Calculated properties

1. wurtzite magnesium telluride: r²SCAN-L lattice constant a 4.560 Å, lattice constant c 7.406 Å; vs measured: a = 4.54, c = 7.395 Å
2. GeTe4Zr [Cmc2_1, no. 36], lattice parameters and atomic positions from r2SCAN+rVV10: evGW0 theoretical band gap 0.84 eV; vs measured: band gap = 0.5 eV (photoresponse onset)
3. O29W10 [P2/m, no. 10]: vdW-DF-cx lattice constant a 12.095 Å, lattice constant b 3.791 Å, lattice constant c 23.704 Å, cell angle β 94.46 degrees; vs measured: a = 12.08, b = 3.782, c = 23.62 Å (polycrystal, powder X-ray diffraction, on the paper's own axes)
4. L12 Pt3Y [Pm-3m, no. 221]: PBEsol lattice constant a 4.063 Å; vs measured: a = 4.075 Å (ordered Cu3Au type)
5. Ba9O30SrTi10 [P4, no. 75]: PBE+D3 lattice constant a 8.871 Å, lattice constant c 8.151 Å
6. A15 triniobium aluminide: RPBE magnetic moment 0.00 μB per atom
7. cooperite (platinous sulfide): optB86b-vdW lattice constant a 3.495 Å, lattice constant c 6.137 Å; vs measured: a = 3.47, c = 6.11 Å (X-ray powder diffraction)
8. BaS5Sn2 [Pccn, no. 56]: BLYP volume 29.1 Å³ per atom; vs measured: volume = 25.21 Å³/atom (293 K, diffraction)